A15 Nb3Pb: theory against experiment

### Band gap
| source | value | notes |
|---|---|---|
| optPBE-vdW | 0.00 eV | calculated |
| WC | 0.00 eV | calculated |
| r2SCAN+SOC | 0.00 eV | calculated |
| PBEsol+DMFT | 0.00 eV | calculated |
| PBE | 0.00 eV | calculated |
| MS2 | 0.00 eV | calculated |
| rev-vdW-DF2 | 0.00 eV | calculated |
| HSE06 | 0.00 eV | calculated |
| rVV10 | 0.00 eV | calculated |
| r2SCAN | 0.00 eV | calculated |
| PW91 | 0.00 eV | calculated |
| LDA | 0.00 eV | calculated |
| PBEsol | 0.00 eV | calculated |
| RPBE | 0.00 eV | calculated |
| expt. | 0 eV | A15, a metal, no gap |

### Lattice constant a
| source | value | notes |
|---|---|---|
| r2SCAN0 | 5.322 Å | calculated |
| optB88-vdW | 5.366 Å | calculated |
| LDA | 5.268 Å | calculated |
| SCAN | 5.336 Å | calculated |
| BEEF-vdW | 5.383 Å | calculated |
| vdW-DF-cx | 5.315 Å | calculated |
| r2SCAN | 5.351 Å | calculated |
| PBE0 | 5.328 Å | calculated |
| MS2 | 5.322 Å | calculated |
| revPBE+D3 | 5.27 Å | calculated |
| AM05 | 5.301 Å | calculated |
| HSE06 | 5.323 Å | calculated |
| PBE | 5.369 Å | calculated |
| PBEsol | 5.303 Å | calculated |
| expt. | 5.27 Å | diffraction |
| expt. | 5.333 Å | diffraction |

### Volume
| source | value | notes |
|---|---|---|
| r2SCAN+D3 | 18.85 Å³/atom | calculated |
| PET-OMAD-S (machine-learned potential) | 18.72 Å³/atom | calculated |
| rVV10 | 19.76 Å³/atom | calculated |
| PBE | 19.37 Å³/atom | calculated |
| LDA | 18.28 Å³/atom | calculated |
| r2SCAN | 19.16 Å³/atom | calculated |
| HSE06 | 18.9 Å³/atom | calculated |
| HSE06+D3 | 17.98 Å³/atom | calculated |
| r2SCANh | 19.03 Å³/atom | calculated |
| revPBE | 19.62 Å³/atom | calculated |
| PBEsol | 18.64 Å³/atom | calculated |
| revPBE+D3 | 18.3 Å³/atom | calculated |
| PBE0 | 18.91 Å³/atom | calculated |
| r2SCAN+D4 | 19.06 Å³/atom | calculated |
| expt. | 18.96 Å³/atom | diffraction |
| expt. | 18.30 Å³/atom | diffraction |

### Formation energy
| source | value | notes |
|---|---|---|
| LDA | 0.057 eV/atom | calculated |
| HSE06, corrected for spin-orbit coupling | -0.013 eV/atom | calculated |
| r2SCAN | 0.027 eV/atom | calculated |
| r2SCAN, corrected for spin-orbit coupling | 0.024 eV/atom | calculated |
| PET-OMAD-S (machine-learned potential) | 0.079 eV/atom | calculated |
| vdW-DF3-opt2 | 0.108 eV/atom | calculated |
| PBE0 | -0.039 eV/atom | calculated |
| PBEsol | 0.068 eV/atom | calculated |
| revPBE+D3 | 0.078 eV/atom | calculated |
| RPA, on the r2SCAN structure | 0 eV/atom | calculated |
| BEEF-vdW | 0.156 eV/atom | calculated |
| r2SCANh | -0.024 eV/atom | calculated |
| PBE | 0.116 eV/atom | calculated |
| AM05 | 0.069 eV/atom | calculated |
| expt. | -41.6 kJ/mol, or -0.1078 eV/atom | formation enthalpy, high-temperature direct synthesis calorimetry |

### Superconducting temperature
| source | value | notes |
|---|---|---|
| isotropic Eliashberg theory in PBEsol | 26.2 K | calculated |
| anisotropic Eliashberg theory in PBEsol | 26.8 K | calculated |
| expt. | 5.6 K | A15 |
| expt. | 8 K | A15 |